Formula  Symmetry  Case  Method  Remark  Result  experiment
trigonal Ti2SnO6  No. 162  cobalt-on-tin substitution  the study of a defect (r²SCAN, against HSE06's band edges)  -  E_form (mid-gap Fermi level, growth conditions favoring the defect) 1.89 eV  -
gamma-Sr2GeSe4  -  -  DD-r²SCANH with spin-orbit coupling  -  calculated band-gap energy 3.09 eV  band gap = 2.0 eV (optical)
hexagonal barium aluminate (BaAl2O4)  No. 182  -  r²SCAN  -  high-frequency dielectric constant ε_∞ (r2SCAN) 2.86  -
CdZn3S4  P-43m  interstitial Ga  r²SCAN, against HSE06's band edges  -  donor level below the CBM 0.56 eV; energy of the defect's acceptor level (E_VBM = 0) 2.75 eV; deepest defect energy level (above the VBM or below the CBM, whichever is closer) 1.34 eV  -
LiZnP  F-43m  (110) surface  r²SCAN  -  E_surf 0.67 J/m^2  -
hexagonal copper(I) thiocyanate (CuSCN)  No. 186  -  r²SCAN  -  m*_DOS,e 2.24 m0; m*_DOS,h 1.72 m0; minimum energy separation to the next conduction band for states near the CBM 0.60 eV; m*_e along the lightest axis 0.37 m0; maximum directional electron effective mass 2.63 m0; splitting between the spin-up and spin-down conduction band minima 0.00 eV  -
cubic Hf3Zn3N  No. 227  interstitial chlorine  r²SCAN  with the framework broken  binding energy of a single interstitial Cl atom -0.41 eV  -
trigonal ZnGeTeO6  No. 149  -  r²SCAN  -  atomic volume 10.8 Å3/atom  -